CsK2RbAu2P2 [Pm], +1% biaxial strain in the (001) plane / PET-MAD-S 1.6 (machine-learned potential) / mean atomic volume: 31.0 Å³ per atom
Ge<sub>5</sub>S<sub>3</sub>Se<sub>2</sub> [R-3m] / HSE06 / mean atomic volume: 20.6 Å³ per atom
Mn2AgAl3 [P4/mmm] / r2SCAN (remark: doubtful) / mean atomic volume: 14.3 Å³ per atom
VGa [Cmcm], (001) plane strained biaxially by -0.75% / r2SCAN+SOC / mean atomic volume: 13.8 Å³ per atom
mercury telluride [P4<sub>2</sub>/mnm] / PET-MAD-S 1.6 (machine-learned potential) / mean atomic volume: 37.7 Å³ per atom [lab value: HgTe (F-43m): volume 33.70 Å³/atom (diffraction)]
cubic spinel cadmium indate, (110) plane strained biaxially by +1% / vdW-DF-cx / mean atomic volume: 14.4 Å³ per atom [lab value: unstrained CdIn2O4 (Fd-3m): volume 13.75 Å³/atom (diffraction)]
ScPdAuZn [F-43m] / mBEEF / mean atomic volume: 16.5 Å³ per atom
SnPbSi<sub>2</sub>O<sub>8</sub> [Cmm2] / PET-MAD-S 1.6 (machine-learned potential) / mean atomic volume: 10.2 Å³ per atom
ZrW2S5Se [Cm] / r2SCAN+rVV10 / mean atomic volume: 20.3 Å³ per atom
Nb<sub>3</sub>C<sub>2</sub> [R3m] / PET-OMAD-S (machine-learned potential) / mean atomic volume: 12.8 Å³ per atom
zircon-type lutetium phosphate [I4<sub>1</sub>/amd], at 6 GPa / PET-OMAD-S (machine-learned potential) / mean atomic volume: 11.1 Å³ per atom [lab value: LuPO4 (I41/amd) at ambient pressure: volume 11.45 Å³/atom (diffraction)]
K2CdGeSe4 [I-42m] / r2SCAN+D3(BJ) / mean atomic volume: 26.9 Å³ per atom
Li<sub>2</sub>AuIn [F-43m] / AM05 / mean atomic volume: 16.9 Å³ per atom [lab value: volume 16.90 Å³/atom (diffraction)]
Ga3InN4 [R3m] / CHGNet 0.3.0 (machine-learned potential) / mean atomic volume: 12.7 Å³ per atom
O3-NaTiO<sub>2</sub> / r2SCAN / mean atomic volume: 10.5 Å³ per atom
Cs<sub>2</sub>TeN<sub>2</sub> [R-3m] / HSE06 / mean atomic volume: 37.3 Å³ per atom